Task: estimate the PBE result for Ni₂PI [P-6m2].
Answer: density 6.693 g/cm³, mean distance to the nearest neighbour 2.451 Å, lattice constant a 3.549 Å, lattice constant c 6.260 Å and mean distance from the Ni site to its 4 nearest neighbours 2.339 Å

Q: What does PBEsol give for Mn₂SeTe [P-4m2] (remark: not the ground state)?
A: The density is 4.831 g/cm³, the mean distance to the nearest neighbour is 2.564 Å, the lattice constant a is 4.251 Å, the lattice constant c is 6.018 Å and the mean distance from the Mn site to its 4 nearest neighbours is 2.607 Å.

Q: What does PBE give for Ge3HfF10 [Pmmm]?
A: The density is 5.572 g/cm³, the mean distance to the nearest neighbour is 2.259 Å, the lattice constant a is 3.695 Å, the lattice constant b is 6.538 Å, the lattice constant c is 7.234 Å and the mean distance from the Ge site to its first shell of neighbours is 2.586 Å.

Q: What does LDA give for Fe₂MnNiB₄ [Pm]?
A: The density is 7.317 g/cm³, the mean distance to the nearest neighbour is 1.933 Å, the lattice constant a is 3.954 Å, the lattice constant b is 2.941 Å, the lattice constant c is 5.240 Å and the β of the conventional cell is 90.42 °.

Task: estimate the PBE result for Hf₂CN [P4/mmm].
Answer: density 13.07 g/cm³, mean distance to the nearest neighbour 2.300 Å, lattice constant a 3.252 Å, lattice constant c 4.601 Å and mean distance from the Hf site to its 6 nearest neighbours 2.300 Å

Task: estimate the PBEsol result for Ga₃AlSb₂As₂ [P-4m2].
Answer: density 5.074 g/cm³, mean distance to the nearest neighbour 2.542 Å, lattice constant a 4.178 Å, lattice constant c 11.80 Å and mean distance from the Sb site to its 4 nearest neighbours 2.625 Å

Q: What does r2SCAN give for HgZn₅Te₆ [Pm]?
A: The density is 6.039 g/cm³, the mean distance to the nearest neighbour is 2.657 Å, the lattice constant a is 7.574 Å, the lattice constant b is 4.380 Å, the lattice constant c is 10.72 Å and the β of the conventional cell is 90.00 °.

Q: What does PBEsol give for Ba₃C [P6₃/mcm]?
A: The density is 3.990 g/cm³, the mean distance to the nearest neighbour is 2.741 Å, the lattice constant a is 7.540 Å, the lattice constant c is 7.168 Å and the mean distance from the C site to its 6 nearest neighbours is 2.741 Å.

Task: estimate the LDA result for PbCaTi₂O₆ [I-42m].
Answer: density 6.460 g/cm³, mean distance to the nearest neighbour 2.050 Å, lattice constant a 5.379 Å, lattice constant c 7.802 Å and mean distance from the Pb site to its 12 nearest neighbours 2.726 Å

Q: What does PBE give for Sc2BiAlO6 [R3]?
A: The density is 5.724 g/cm³, the mean distance to the nearest neighbour is 2.021 Å, the lattice constant a is 5.394 Å, the lattice constant c is 14.57 Å and the mean distance from the Bi site to its 3 nearest neighbours is 2.265 Å.

Q: What does PBE give for LuBi₂O₄Cl [P4/mmm]?
A: The density is 8.459 g/cm³, the mean distance to the nearest neighbour is 2.407 Å, the lattice constant a is 3.873 Å, the lattice constant c is 9.062 Å and the mean distance from the Lu site to its 8 nearest neighbours is 2.366 Å.
As measured, LuBi2O4Cl (P4/mmm) has a = 3.823, c = 8.856 Å (powder X-ray diffraction).

Q: What does r2SCAN give for Nb2SiAs [P63/mmc]?
A: The density is 6.847 g/cm³, the mean distance to the nearest neighbour is 2.552 Å, the lattice constant a is 3.663 Å, the lattice constant c is 12.06 Å and the mean distance from the Si site to its 6 nearest neighbours is 2.503 Å.

Task: estimate the PBEsol result for CoSi [F-43m].
Answer: density 4.551 g/cm³, mean distance to the nearest neighbour 2.177 Å, lattice constant a 5.026 Å and shortest distance from Co to another atom 2.177 Å
Experiment gives CoSi (FeSi type, P213) a density of 6.571 g/cm³ (X-ray).

Q: What does PBE+D3(BJ) give for WNbS₂Se₂ [P3m1]?
A: The density is 7.165 g/cm³, the mean distance to the nearest neighbour is 2.478 Å, the lattice constant a is 3.288 Å, the lattice constant c is 12.35 Å and the mean distance from the Nb site to its 6 nearest neighbours is 2.515 Å.

Task: estimate the PBE result for SiSn [P6₃mc].
Answer: density 4.386 g/cm³, mean distance to the nearest neighbour 2.620 Å, lattice constant a 4.272 Å, lattice constant c 7.032 Å and shortest distance from Sn to another atom 2.620 Å

Q: What does LDA give for A15 V₃Ge (-4.5% (001) biaxial strain)?
A: The density is 7.729 g/cm³, the mean distance to the nearest neighbour is 2.285 Å, the shortest distance from Ge to its first shell of neighbours is 2.522 Å, the longest distance from Ge to its first shell of neighbours is 2.654 Å and the strain normal to the (001) plane is 4.629 %.

Task: estimate the PBEsol result for NiAs-type MgTe [P63/mmc].
Answer: density 4.894 g/cm³, mean distance to the nearest neighbour 2.954 Å, lattice constant a 4.180 Å, lattice constant c 6.812 Å and shortest distance from Mg to another atom 2.954 Å
Measurements on MgTe (wurtzite, P63mc) find a density of 3.85 g/cm³.

Task: estimate the PBE result for TaW₅ [Cmmm].
Answer: density 18.56 g/cm³, mean distance to the nearest neighbour 2.755 Å, lattice constant a 3.202 Å, lattice constant b 13.59 Å, lattice constant c 4.526 Å and mean distance from the Ta site to its 8 nearest neighbours 2.786 Å

Task: estimate the PBE result for TaGe [F-43m].
Answer: density 8.374 g/cm³, mean distance to the nearest neighbour 2.537 Å, lattice constant a 5.859 Å and mean distance from the Ta site to its 4 nearest neighbours 2.537 Å

Q: What does rev-vdW-DF2 give for Al₂SbF [P-6m2]?
A: The density is 4.087 g/cm³, the mean distance to the nearest neighbour is 2.545 Å, the lattice constant a is 3.063 Å, the lattice constant c is 19.47 Å and the mean distance from the Al site to its first shell of neighbours is 2.635 Å.

Q: What does PBEsol give for IrRhAl₂ [P4/mmm]?
A: The density is 10.93 g/cm³, the mean distance to the nearest neighbour is 2.582 Å, the lattice constant a is 4.221 Å, the lattice constant c is 2.975 Å and the mean distance from the Ir site to its 8 nearest neighbours is 2.582 Å.

Task: estimate the LDA result for HfZr₂S₆ [Immm].
Answer: density 5.302 g/cm³, mean distance to the nearest neighbour 2.645 Å, lattice constant a 4.345 Å, lattice constant b 6.133 Å, lattice constant c 13.01 Å and mean distance from the S site to its 4 nearest neighbours 2.657 Å

Q: What does LDA give for InGaN₂ [P3m1] (ordering with P3m1 symmetry, 12% of pairs unlike)?
A: The density is 6.753 g/cm³, the mean distance to the nearest neighbour is 2.001 Å, the lattice constant a is 3.324 Å and the lattice constant c is 21.85 Å.

Q: What does PBEsol give for CoRuCu₄ [R-3m]?
A: The density is 8.198 g/cm³, the mean distance to the nearest neighbour is 2.356 Å, the lattice constant a is 3.735 Å, the lattice constant c is 20.83 Å and the mean distance from the Ru site to its 8 nearest neighbours is 2.462 Å.

Task: estimate the LDA result for Pt₄GeSi₃ [R3m].
Answer: density 13.17 g/cm³, mean distance to the nearest neighbour 2.482 Å, lattice constant a 6.916 Å, lattice constant c 8.556 Å and mean distance from the Pt site to its 13 nearest neighbours 2.921 Å

Task: estimate the r2SCAN result for Ga2AlAs3 [P3m1].
Answer: density 4.750 g/cm³, mean distance to the nearest neighbour 2.454 Å, lattice constant a 4.011 Å, lattice constant c 19.63 Å and mean distance from the As site to its 4 nearest neighbours 2.455 Å

Q: What does PBE give for AsNbO₄ [Pmn2₁]?
A: The density is 3.742 g/cm³, the mean distance to the nearest neighbour is 1.842 Å, the lattice constant a is 3.985 Å, the lattice constant b is 7.606 Å, the lattice constant c is 6.789 Å and the mean distance from the As site to its 5 nearest neighbours is 2.173 Å.

Task: estimate the PBEsol result for NiCuAl₄ [P4/mmm].
Answer: density 4.151 g/cm³, mean distance to the nearest neighbour 2.452 Å, lattice constant a 4.093 Å, lattice constant c 5.497 Å and mean distance from the Ni site to its 10 nearest neighbours 2.506 Å

Task: estimate the PBE result for In₂Ga₂AsPSb₂ [Pm].
Answer: density 5.135 g/cm³, mean distance to the nearest neighbour 2.570 Å, lattice constant a 7.534 Å, lattice constant b 4.344 Å, lattice constant c 7.546 Å and β of the conventional cell 109.8 °

Task: estimate the PBE result for YZn₃C₂ [P6/mmm].
Answer: density 6.476 g/cm³, mean distance to the nearest neighbour 2.380 Å, lattice constant a 5.241 Å, lattice constant c 3.332 Å and mean distance from the Y site to its 20 nearest neighbours 3.104 Å

Q: What does PBEsol give for MgNb₃ [Pm-3n] (+1% (001) biaxial strain)?
A: The density is 7.036 g/cm³, the mean distance to the nearest neighbour is 2.638 Å, the shortest distance from Nb to its first shell of neighbours is 2.537 Å, the longest distance from Nb to its first shell of neighbours is 3.239 Å and the strain normal to the (001) plane is -1.760 %.

Q: What does PBEsol give for InB2P3 [Imm2]?
A: The density is 4.202 g/cm³, the mean distance to the nearest neighbour is 2.066 Å, the lattice constant a is 3.409 Å, the lattice constant b is 10.45 Å, the lattice constant c is 5.086 Å and the mean distance from the B site to its 4 nearest neighbours is 2.012 Å.